DFT results

formula, space group, lab value, theory, volume [Å³/atom]
Cs2U2O7, No. 12, -, DFT (PBEsol), 20
TiMnAs, No. 62, -, r2SCAN meta-GGA, 15
SbI3, No. 62, SbI3 (R-3): volume = 42.20 Å³/atom (diffraction), r²SCAN+D4, 43
Mg2AlSi3, No. 123, -, r2SCAN meta-GGA, 16
BaPd3Zn2, Cmmm, -, r2SCAN meta-GGA, 19
ScTiH3, No. 129, -, r2SCAN meta-GGA, 9
Rb4Au3H, No. 229, -, r²SCAN+rVV10, 32
WP2H, No. 166, -, r²SCAN+rVV10, 15
BaPb2IF5, No. 129, -, r2SCAN meta-GGA, 20
Sm3BiO7, No. 38, -, r2SCAN meta-GGA, 15
Ba3Ir2H12, No. 164, -, r2SCAN meta-GGA, 14
BaTe2, No. 140, -, r²SCAN+rVV10, 39
NaBO2, No. 14, NaBO2 (R-3c): volume = 11.08 Å³/atom (diffraction), DFT (PBEsol), 11
BeSnO3, No. 167, -, HSE06 hybrid DFT, 10
BaNiP, No. 194, -, r²SCAN+rVV10, 22
K4S3Cl2, No. 36, -, r²SCAN+rVV10, 28
CaSn(BO3)2, R-3, volume = 10.96 Å³/atom (diffraction), r2SCAN meta-GGA, 11
LaReSi, No. 129, -, DFT (PBEsol), 21
Zn3Te2I2, No. 31, -, r²SCAN+D4, 32
BiNbHTe, No. 160, -, DFT (PBE), 22
LaH3, P63cm, -, r2SCAN meta-GGA, 12
LiAg(SO4)2, P21/c, -, r2SCAN meta-GGA, 12
Pa14Ni8Cu42Al, P-6, -, r2SCAN meta-GGA, 15
ZrSeS2, Pm, -, r²SCAN+rVV10, 22
LuCBr, No. 12, -, r²SCAN+rVV10, 20
KMo6S8, R-3, -, r2SCAN meta-GGA, 20
PbGa2S4, No. 66, -, r2SCAN meta-GGA, 24
YAs2O4I, No. 38, -, r²SCAN+rVV10, 17
K2ZrAs2O6, R-3m, -, HSE06 hybrid DFT, 16
PtGa2Se4, P2/m, -, r²SCAN+rVV10, 24
CaIn4I6, No. 128, -, r²SCAN+rVV10, 37
CaAg5P, No. 139, -, r2SCAN meta-GGA, 19